Computed values

Task: estimate the r2SCAN result for LiCa2RhN2 [Pmmm].
Answer: energy of formation -0.7 eV/atom

Task: estimate the r²SCAN+rVV10 result for HfBeB [Pmmm].
Answer: energy of formation -0.6 eV/atom

Task: estimate the PBE result for BaLaIn2 [Pmmn].
Answer: energy of formation -0.4 eV/atom

Q: What does r2SCAN give for Ag3O4 [Cmmm]?
A: The energy of formation is 0.1 eV/atom.

Task: estimate the r2SCAN result for K2BaBiH [P4/mmm].
Answer: energy of formation -0.7 eV/atom

Task: estimate the r²SCAN+rVV10 result for LiBeP [F-43m].
Answer: energy of formation -0.6 eV/atom

Task: estimate the r²SCAN+rVV10 result for K4Cu12Se11 [I-42m].
Answer: energy of formation -0.4 eV/atom

Task: estimate the r²SCAN+rVV10 result for ZrOSCl6 [P-1].
Answer: energy of formation -1.5 eV/atom

Task: estimate the r2SCAN result for YSn4As5 [I4/m].
Answer: energy of formation -0.3 eV/atom

Q: What does r2SCAN give for RbNaGe2I6 [P21]?
A: The energy of formation is -0.8 eV/atom.

Q: What does r2SCAN give for Pb2InTaO6 [R3]?
A: The energy of formation is -2.1 eV/atom.

Q: What does r2SCAN give for Sc2IrIn [P4/mmm]?
A: The energy of formation is -0.8 eV/atom.

Task: estimate the r²SCAN+rVV10 result for K4HgSb2 [R-3m].
Answer: energy of formation -0.5 eV/atom

Q: What does r2SCAN give for Th2Mo2C3 [C2/m]?
A: The energy of formation is -0.3 eV/atom.

Task: estimate the r2SCAN result for ScInS2Cl2 [Pmmn].
Answer: energy of formation -1.7 eV/atom

Q: What does r2SCAN give for SrY2Te2Br4 [C2/m]?
A: The energy of formation is -2.0 eV/atom.

Task: estimate the PBEsol result for LaCo2Ge2 [I4/mmm].
Answer: energy of formation -0.6 eV/atom

Q: What does r²SCAN+U give for ZnNiF6 [R-3]?
A: The energy of formation is -2.0 eV/atom.

Task: estimate the rev-vdW-DF2 result for NH4GeI3 [R3m].
Answer: energy of formation -0.4 eV/atom

Task: estimate the r²SCAN+rVV10 result for TlClO3 [R3m] (no spin).
Answer: energy of formation -0.4 eV/atom
As measured, TlClO3 (phase not stated) has a formation enthalpy of -134 kJ/mol (298 K).

Task: estimate the r²SCAN+rVV10 result for La4Y2B2N7 [C2/m].
Answer: energy of formation -1.6 eV/atom

Q: What does r2SCAN give for ZrNi2Al5 [I4/mmm]?
A: The energy of formation is -0.6 eV/atom.

Q: What does r2SCAN give for rock-salt SnTe [Fm-3m]?
A: The energy of formation is -0.3 eV/atom.
Experiment gives SnTe (Fm-3m) a formation enthalpy of -61.2 kJ/mol (NaCl structure (B1), 298 K).

Q: What does PBE give for Li2InAl [F-43m]?
A: The energy of formation is -0.2 eV/atom.

Q: What does r²SCAN+rVV10 give for Li2MoO4 [Pmn21]?
A: The energy of formation is -2.3 eV/atom.
In experiments on Li2MoO4 (R-3), the formation enthalpy is -1520 kJ/mol (298.15 K, National Bureau of Standards evaluation of thermochemical measurements).

Task: estimate the r²SCAN+rVV10 result for CsCaICl2 [Cmcm].
Answer: energy of formation -2.4 eV/atom

Task: estimate the r2SCAN result for ScRhSb [Pnma].
Answer: energy of formation -1.0 eV/atom

Task: estimate the r2SCAN result for Rb8Hf4AsF21 [P3m1].
Answer: energy of formation -3.4 eV/atom

Q: What does r²SCAN+rVV10 give for Ba2ZrSeS3 [Immm]?
A: The energy of formation is -2.2 eV/atom.

Q: What does r2SCAN give for C11b NbSi2?
A: The energy of formation is -0.4 eV/atom.
In experiments on NbSi2 (P6222), the formation enthalpy is -32.1 kcal/mol (298 K).

Q: What does r²SCAN+rVV10 give for CsAuCl3 [P4/mbm]?
A: The energy of formation is -1.3 eV/atom.

Q: What does r²SCAN+rVV10 give for cubic ZrOS?
A: The energy of formation is -2.8 eV/atom.